DFT results

Crystal	Space group	System	Functional	Remark	Result	lab value
Pt2AuCu	P4/mmm	-	OFR2	-	N(E) within ~0.2 eV of EF 0.933 states/eV per atom; Fermi velocity averaged over the Fermi surface 4.124 10⁵ m/s	-
Rb2CaCd2Te4	C2/m	-	PBEsol	-	static εr 11.7	-
GaAlBP3	Imm2	-	HSE06	-	enthalpy of formation -0.35 eV atom⁻¹	-
Zn3CuO4	Pm-3m	-	rVV10	-	transverse sound velocity vt of the polycrystalline aggregate 2.892 km/s; Debye temperature derived from elastic moduli 447.2 K	-
gallium(III) oxide	R3m	-	optB88-vdW	-	mean atomic volume 10.7 Å3/atom	Ga2O3 (C2/m): volume 10.44 Å³/atom (273 K, diffraction)
Ca2SeF2	I4/mmm	-	r2SCAN+D3(BJ)	-	average high-frequency dielectric constant 3.961; n∞ (orientational average) 1.990; refractive index difference ne − no -0.224	-
HfZrCuZn	P4mm	-	optB88-vdW	-	mean atomic volume 17.8 Å3/atom	-
BaMgNF	P4/nmm	-	PBEsol	without LO-TO splitting	highest phonon wavenumber at q = 0 (without LO–TO splitting) 479 cm⁻¹	-
ordered Rb1.5K0.5S	P-4m2	-	WC	-	enthalpy of formation -1.20 eV atom⁻¹	-
Ti2Si3	Fdd2	-	PBEsol	-	lowest optical phonon frequency at Γ (imaginary shown as negative) 117.2 cm⁻¹; electron-phonon mass enhancement parameter λ 0.545; electronic mean free path at room temperature 3.529 nm	-
ordered CdAs1.5P0.5	C2	-	TASK	-	CBM effective mass 0.25 mₑ	-
Mn2FeCo3Si6	C2/m	-	PET-OMat-S (machine-learned potential)	-	GH 97.85 GPa; Young's modulus E in the Hill approximation 256.3 GPa; highest Γ-point phonon frequency of the simulation cell 390.2 cm⁻¹; mixing energy relative to MnCoSi2 and FeCoSi2 in the P4/mmm structure -9.242 meV atom⁻¹; νH 0.310; polycrystalline longitudinal sound velocity 7.323 km/s	-
Zr3ON	R32	-	PBEsol	without LO-TO splitting	highest phonon wavenumber at q = 0 (without LO–TO splitting) 569 cm⁻¹	-
CdS	Cmc21	-	r2SCAN	-	calculated E_gap 1.68 eV	CdS (hexagonal): band gap 2.5 eV (direct, bulk)
TiAgBr6	P-1	-	r2SCAN	-	enthalpy of formation -1.02 eV atom⁻¹	-
InAl2GaPSb3	Cm	-	PET-OMat-S (machine-learned potential)	-	mean atomic volume 29.0 Å3/atom	-
TaNi	P4/nmm	-	AM05	-	mean atomic volume 14.0 Å3/atom	-
Ca2Mg2SiGe5	Pm	-	PET-OMAD-S (machine-learned potential)	-	mean atomic volume 23.6 Å3/atom	-
TaVNi6	Cmmm	-	LDA	-	mean atomic volume 10.9 Å3/atom	-
ErMnNi4	F-43m	-	PBEsol	-	mass per unit volume 9.685 g/cc; mean nearest-neighbour distance 2.529 angstrom; a-axis lattice constant 6.792 angstrom; mean bond length between the Ni site and its 6 nearest neighbours 2.402 angstrom	a = 6.96 Å (polycrystal, Debye-Scherrer X-ray diffraction)
CaPbF4	P4/mmm	-	PET-MAD-S 1.6 (machine-learned potential)	-	mean atomic volume 15.4 Å3/atom	-
MoGeSi	F222	-	HISS	-	calculated E_gap 0.00 eV	-
barium triselenide	P-42_1m	-	LDA (VWN)	-	calculated min. direct gap 0.984 eV	smallest direct gap 1.7 eV (powder, optical absorption edge)
CuCNO	P63mc	-	WC	-	calculated E_gap 1.49 eV	-
KNa2PO3S	Cm	-	MGGAC	-	calculated min. direct gap 5.572 eV	-
silver thioarsenate	I-42m	-	r2SCAN+D4+SOC	-	CBM effective mass 0.15 mₑ	-
1T-hafnium disulfide	-	external pressure of 1 GPa	LDA	without LO-TO splitting	highest phonon wavenumber at q = 0 (without LO–TO splitting) 341 cm⁻¹	HfS2 (P-3m1) at ambient pressure: highest zone-centre phonon 338 cm⁻¹ (Raman at room temperature)
KLi2LaAs2	C2/m	-	SCAN+rVV10	-	calculated E_gap 1.27 eV	-
NiPdIn4	P4/mmm	-	r2SCAN	-	mean atomic volume 20.7 Å3/atom	-
MoIr4Al3	P4/mmm	-	r2SCAN	-	mass per unit volume 13.97 g/cc; mean nearest-neighbour distance 2.635 angstrom; a-axis lattice constant 4.047 angstrom; c 6.860 angstrom; mean bond length between the Ir site and its 8 nearest neighbours 2.653 angstrom	-
SnB2TiS6	R-3	-0.5% biaxial strain parallel to (0001)	r2SCAN	-	mean atomic volume 20.1 Å3/atom	-
zinc aluminum selenide	I-42m	+1% biaxial strain parallel to (110)	PET-MAD-S 1.6+D3(BJ) (machine-learned potential)	-	mean atomic volume 23.9 Å3/atom	unstrained ZnAl2Se4 (I-4): volume 23.58 Å³/atom (diffraction)